Computed values

When BaF2 (Fm-3m) is measured, the smallest direct gap is 11.0 eV (far-UV reflectance). At the HSE06@PBE level, cubic BaF₂ shows a computed direct band gap of 9.080 eV.
At the GW (G0W0 from PBE) level, GeSi₃ (space group P3m1) (+1.6% biaxial strain in the (0001) plane) shows a computed direct band gap of 0.989 eV.
As measured, AlN (P63mc) has a band gap of 6.28 eV (wurtzite, 300 K). According to r2SCAN meta-GGA, 2H-AlN has a computed direct band gap of 4.938 eV.
Measurements on BN (hexagonal (layered), P63/mmc) find a smallest direct gap of 6.42 eV (film, 300 K, photocurrent excitation spectroscopy). At the WC level, w-BN (at 5 GPa) shows a computed direct band gap of 8.464 eV.
At the AM05 level, In4P3Sb (space group I-42m) shows a computed direct band gap of 0.240 eV.
At the HSE06@PBE level, MgSe₂ (space group Pa3̄) (on the lattice of MgTe2) shows a computed direct band gap of 2.402 eV.
According to rSCAN, BiFeV (space group F4̄3m) (on the lattice of VFeSb) (remark: doubtful) has a computed direct band gap of 0.726 eV.
According to B3LYP, B₂NAs (space group P4̄m2) (at 9 GPa) has a computed direct band gap of 1.508 eV.
Experimentally, AlAs (F-43m) has a smallest direct gap of 2.9 eV (300 K). At the B3LYP level, zinc-blende AlAs (space group F-43m) shows a computed direct band gap of 3.429 eV.
Experiment gives AlSb (F-43m) a smallest direct gap of 2.22 eV (zincblende). According to HSEsol, zincblende AlSb has a computed direct band gap of 2.330 eV.
According to PBEsol+D3(BJ), BeCdSSe (space group P3m1) has a computed direct band gap of 1.011 eV.
As measured, SrCl2 (Fm-3m) at ambient pressure has a band gap of 7.5 eV (Cl K and L2). At the DFT (PBEsol) level, cubic SrCl₂ (at 1 GPa) shows a computed direct band gap of 5.319 eV.
According to DFT (PBE), vacancy-ordered double perovskite SnRb₂Br₆ has a computed direct band gap of 1.325 eV.
At the DFT (PBEsol) level, AlGa₂P₃ (space group I4̄m2) shows a computed direct band gap of 1.671 eV.
At the HSE06@PBE level, InBN2 (space group P-4m2) shows a computed direct band gap of 1.942 eV.
At the GW (G0W0 from PBEsol) level, GaB₂N₂P (space group I4̄m2) shows a computed direct band gap of 1.835 eV.
At the PBE0@PBE level, NbNaS₂ (space group P6₃/mmc) shows a computed direct band gap of 2.585 eV.
When GaP (F-43m) is measured, the smallest direct gap is 2.8 eV (zincblende, Γ15v to Γ1c). According to GW (G0W0 from PBE), zincblende GaP has a computed direct band gap of 2.774 eV.
Experimentally, unstrained MgO (Fm-3m) has a band gap of 7.7 eV (approximate). At the r²SCAN+rVV10 level, MgO (space group Fm-3m) (+4.5% shear strain between [001] and [110]) shows a computed direct band gap of 5.548 eV.
According to DFT (PBE), antifluorite Rb2Se (space group Fm-3m) (+2.4% biaxial strain in the (001) plane) has a computed direct band gap of 1.966 eV.
In experiments on SrTe (Fm-3m), the smallest direct gap is 3.6 eV (optical spectroscopy). At the GLLB-SC level, rock-salt SrTe (space group Fm-3m) shows a computed direct band gap of 4.028 eV.
At the r2SCAN meta-GGA level, SiGe (space group Pmma) (-1% biaxial strain in the (001) plane) shows a computed direct band gap of 0.820 eV.
At the DFT-LDA level, ZrCdO₃ (space group R3̄) shows a computed direct band gap of 3.464 eV.
According to WC, LaKO₂ (space group R3̄m) has a computed direct band gap of 3.759 eV.